[LDA] B3GaN2P2 in Pmm2: direction-averaged hole mass mh (harmonic mean) = 0.408 m_e
[PBE+D3(BJ)] InSbSe2Te in R3m (remark: doubtful: the gap is so narrow that the bands may be inverted): direction-averaged hole mass mh (harmonic mean) = 0.445 m_e
[PBE] C5GeSi6 in P31m, +2% equibiaxial strain in (0001), other strain components zero: direction-averaged hole mass mh (harmonic mean) = 0.507 m_e, direction-averaged in-plane stress σip (positive for tension) = 8.621 GPa
[PBE+D3(BJ)] 3R-WS2 in R3m, -2.4% biaxial strain in the (0001) plane: direction-averaged hole mass mh (harmonic mean) = 0.740 m_e, total energy per atom referenced to zero strain = 20.17 meV atom⁻¹, direction-averaged in-plane stress σip (positive for tension) = -7.929 GPa; vs experiment: WS2 (single-layer 2H, P63/mmc): hole mass = 0.45 m_e (monolayer, doped, 85 K, ARPES)
[AM05] aluminum scandium nitride Al2ScN3 in P3m1, +4.5% [1-100] uniaxial strain (remark: doubtful): direction-averaged hole mass mh (harmonic mean) = 2.407 m_e
[rSCAN] witherite (BaCO3) in Pnma (remark: doubtful): direction-averaged hole mass mh (harmonic mean) = 3.309 m_e
[r2SCAN] Ca-Mg-Bi compound CaMg2Bi2 in P-3m1: direction-averaged hole mass mh (harmonic mean) = 0.155 m_e; vs experiment: hole mass = 0.46 m_e (single crystal, density-of-states mass from room-temperature Seebeck and Hall data)
[r2SCAN] Al2GeO7Si in Cm, -0.5% (001) biaxial strain (remark: doubtful): direction-averaged hole mass mh (harmonic mean) = 1.905 m_e